Ge₂STe₃ [Cm], (001) biaxial strain, ε = -0.8%; HSE06+D3(BJ); volume: 30.1 Å³ per atom
CuAlF₆ [R-3]; PBEsol; volume: 10.8 Å³ per atom
Sn₂GeSi₂ [R-3m]; PBEsol; volume: 25.9 Å³ per atom
HfZrTi₂N₄ [Cmmm]; TM; volume: 10.8 Å³ per atom
CaO₃ [Aea2]; BEEF-vdW; volume: 12.9 Å³ per atom
Mg₃Nb₂O₈ [C2/m]; BLYP; volume: 12.5 Å³ per atom
InScO₂ [C2/m]; HSE06; volume: 15.2 Å³ per atom
Fe₃Ga [Immm], uniaxial strain ε = +1% along [010]; HSE06; volume: 13.0 Å³ per atom [expt.: unstrained Fe3Ga (Pm-3m): volume 12.45 Å³/atom (diffraction)]